{"formula": "cubic ZnLaScCd", "sg": "F-43m, no. 216", "xc": "HSE03", "density of electronic states g(E) within roughly 0.2 eV on either side of the Fermi level [states/eV per atom]": 0.934, "mean Fermi speed [10⁵ m/s]": 3.446}
{"formula": "orthorhombic Fe5Co", "sg": "Cmmm, no. 65", "case": "using the Fe5Ir cell parameters", "xc": "rev-vdW-DF2", "density of electronic states g(E) within roughly 0.2 eV on either side of the Fermi level [states/eV per atom]": 0.588, "spin polarisation in the vicinity of the Fermi level [%]": -6.80, "largest local magnetic moment (spin contribution) [Bohr magnetons]": 2.590}
{"formula": "monoclinic NiTi", "sg": "P21/m, no. 11", "xc": "HISS", "density of electronic states g(E) within roughly 0.2 eV on either side of the Fermi level [states/eV per atom]": 0.238, "mean Fermi speed [10⁵ m/s]": 4.553}
{"formula": "NbRh2Cu", "sg": "P4/mmm", "case": "on the lattice of ZrRh2Cu", "xc": "r2SCAN+SOC", "density of electronic states g(E) within roughly 0.2 eV on either side of the Fermi level [states/eV per atom]": 0.266, "mean Fermi speed [10⁵ m/s]": 4.791}
{"formula": "trigonal Hf2TaW2N5", "sg": "P3m1, no. 156", "case": "using the Ti2TaW2N5 cell parameters", "xc": "HSEsol+SOC", "density of electronic states g(E) within roughly 0.2 eV on either side of the Fermi level [states/eV per atom]": 0.211}
{"formula": "NiIr2", "sg": "P-3m1", "xc": "r2SCAN+rVV10", "density of electronic states g(E) within roughly 0.2 eV on either side of the Fermi level [states/eV per atom]": 1.083, "mean Fermi speed [10⁵ m/s]": 4.480, "spin polarisation in the vicinity of the Fermi level [%]": -23.20, "largest local magnetic moment (spin contribution) [Bohr magnetons]": 0.529}
{"formula": "orthorhombic CaPtPb2O6", "sg": "Cmmm, no. 65", "case": "at 5 gigapascals", "xc": "r2SCAN+SOC", "remark": "doubtful", "density of electronic states g(E) within roughly 0.2 eV on either side of the Fermi level [states/eV per atom]": 0.130}
{"formula": "cubic Ag3Ga", "sg": "Pm-3m, no. 221", "xc": "OFR2", "density of electronic states g(E) within roughly 0.2 eV on either side of the Fermi level [states/eV per atom]": 0.318, "mean Fermi speed [10⁵ m/s]": 11.16}
{"formula": "rhombohedral Rh2Cu3", "sg": "R-3m, no. 166", "xc": "LDA", "density of electronic states g(E) within roughly 0.2 eV on either side of the Fermi level [states/eV per atom]": 1.567, "largest local magnetic moment (spin contribution) [Bohr magnetons]": 0.002}
{"formula": "L12 VIr3", "xc": "WC", "density of electronic states g(E) within roughly 0.2 eV on either side of the Fermi level [states/eV per atom]": 0.572, "mean Fermi speed [10⁵ m/s]": 4.653}
{"formula": "trigonal BaLaPd2P2", "sg": "P-3m1, no. 164", "xc": "vdW-DF3-opt2", "density of electronic states g(E) within roughly 0.2 eV on either side of the Fermi level [states/eV per atom]": 0.267}
{"formula": "WC-type NbN", "case": "-2% equibiaxial strain in (10-10)", "experiment": "NbN (Fm-3m): plasma energy 10.6 eV (film, ellipsometry)", "xc": "r²SCAN", "density of electronic states g(E) within roughly 0.2 eV on either side of the Fermi level [states/eV per atom]": 0.092, "Drude ħω_p (rms average over x, y and z) [eV]": 1.733, "⟨ρλ⟩ (orientational average) [10⁻¹⁶ Ω m²]": 63.24, "E_strained − E_unstrained [meV/atom]": 20.98, "avg. in-plane stress (+ = tension) [GPa]": -16.03}
{"formula": "Ga5N3P2", "sg": "R-3m", "xc": "AM05", "density of electronic states g(E) within roughly 0.2 eV on either side of the Fermi level [states/eV per atom]": 0.225}
{"formula": "hexagonal MoAs", "sg": "P-6m2, no. 187", "case": "-2% strain applied along the [0001] axis", "xc": "HSE06", "density of electronic states g(E) within roughly 0.2 eV on either side of the Fermi level [states/eV per atom]": 0.354, "mean Fermi speed [10⁵ m/s]": 6.588}
{"formula": "Au2AgSn2", "sg": "P-3m1", "xc": "HSE06", "density of electronic states g(E) within roughly 0.2 eV on either side of the Fermi level [states/eV per atom]": 0.290}
{"formula": "orthorhombic Ta4CuPtAl4", "sg": "Amm2, no. 38", "xc": "HSE12", "density of electronic states g(E) within roughly 0.2 eV on either side of the Fermi level [states/eV per atom]": 0.403}